PET-OMAD-S (machine-learned potential) run on monoclinic ordered In0.875Ga0.125As (P2), substitutional Si impurity at the As site (Si_As) (site 4 of 4), 1-in-16 replacement finished: substitutional energy = 1.17 eV
hybrid DFT (HSE06) run on trigonal ordered Cd0.25Zn0.75S0.5Te0.5 (P3m1), neutral S-site vacancy (V_S) (next to 3 Cd and 1 Zn), vs. pure elements, 32 atoms/cell (remark: doubtful: it includes the strain energy of another functional's geometry) finished: formation enthalpy = 3.21 eV
DFT-PBEsol run on orthorhombic Sc5AlN6 (Cmmm), (010) surface plane, 19.8-Å-thick slab finished: work function φ = 3.36 eV
DFT (r2SCAN) run on monoclinic MgTl2Cl4 (C2/m), substitutional O impurity at the Cl site (O_Cl) (2-fold site), 12.5% O doping finished: M_tot per cell = 1 μB, maximum local spin moment = 0.833 μB
vdW-DF2 run on Mg2PtSn (P4/mmm) finished: mean atomic volume = 21.6 Å³ per atom
DFT (r2SCAN) run on orthorhombic TlCuHfS3 (Cmcm) finished: unit-cell edge length a = 3.704 Å, cell length b = 14.25 Å, length of lattice vector c = 9.760 Å [experiment: a = 3.694, b = 14.03, c = 9.75 Å (single crystal, single-crystal X-ray diffraction, on the paper's own axes)]
DFT (r2SCAN) run on rhombohedral Sc8C3N (R-3m), neutral interstitial H (H_i), vs. pure elements, 48 atoms/cell finished: formation enthalpy = -1.03 eV
DFT-PBEsol run on cubic TiNb2V (F-43m) finished: min. optical phonon freq. at Γ (imag. as negative) = 112.0 cm^-1
DFT-PBEsol run on cubic Fr3FeF6 (Fm-3m), (110) surface plane, 13.5-Å-thick slab finished: valence band maximum below the vacuum level = 4.83 eV
DFT-PBEsol run on trigonal AuSnSb (P3m1), neutral Sn antisite on the Sb site (Sn_Sb), vs. pure elements, 27 atoms/cell finished: formation enthalpy = -0.14 eV
r²SCAN+D3(BJ)-ATM run on tetragonal Sc5Cu4Al (P4/mmm), (101) surface plane, 12.6-Å-thick slab finished: work function φ = 3.61 eV
DFT-PBEsol run on tetragonal MoPt2Cu (P4/mmm), substitutional Nb impurity at the Mo site (Nb_Mo), 1-in-8 replacement finished: substitutional energy = -0.82 eV
DFT (r2SCAN) run on rhombohedral Mg4YCu2 (R-3m) finished: ΔH_f = -0.09 eV atom⁻¹
DFT-PBEsol run on orthorhombic ordered AgCNTe0.5S0.5 (Pmn21) finished: orientationally averaged effective hole mass (harmonic average) = 0.507 m_e, mixing enthalpy with respect to Pnnm AgCNS and Pnnm AgCNTe = 15.66 meV per atom
hybrid DFT (HSE06) run on orthorhombic Cd12Hg4PS15 (Imm2) (remark: doubtful) finished: maximum local spin moment = 0.379 μB
SevenNet-0+D3(BJ) (machine-learned potential) run on CsRbSn4Br10 (I422) finished: speed of sound (shear waves, polycrystal) = 1.235 km s⁻¹, Debye temperature from elastic wave velocities = 127.2 K